## TaCeBa2O6 (C2/m, #12)
r2SCAN+U results
volume: 16 Å³ per atom

## Cr2Cs2OF5 (Fmm2, #42)
r2SCAN+U results
formation energy: -2.7 eV per atom

## LaNaSe2 (I41/amd, #141)
r2SCAN results
volume: 29 Å³ per atom

## LiNaS (P213, #198)
r2SCAN results
density: 1.68 g/cm³
cohesive energy: 3.21 eV/atom

## brownmillerite GaScSr2O5
HSE06 results
calculated band gap: 4.5 eV

## CsSb (P212121)
r2SCAN+rVV10 results
bulk modulus: 14 GPa

## K3Cu3Sb2 (R-3m)
r2SCAN+rVV10 results
volume: 27 Å³ per atom

## LaNaTe2 (R-3m, #166)
r2SCAN results
volume: 35 Å³ per atom

## NiFeO5P (C2/c, #15), element: Ni
r2SCAN+U+V results
mean U by linear response in r2SCAN: 7.02 eV
mean V to the ligands by linear response in r2SCAN: 0.98 eV

## ZrCs2Cl6 (Fm-3m, #225)
HSEsol results
calculated least direct gap: 5.02 eV
density: 3.35 g/cm³
energy above competing phases: -154 meV/atom
experiment: density 3.33 g/cm³ (cubic); ZrCs2Cl6 (Fm-3m): optical gap 4.77 eV (nanostructure, UV-visible absorption onset)

## Tl2AgSbTe4 (I-42m)
r2SCAN+rVV10 results
density: 7.49 g/cm³
energy above competing phases: 58 meV/atom
cohesive energy: 2.74 eV/atom

## FeMnO3 (Cc, #9)
r2SCAN+U results
largest atomic moment: 3.87 μB
magnetisation: 0.00 T
lead of parallel spins over the best other order: -132.6 meV per magnetic atom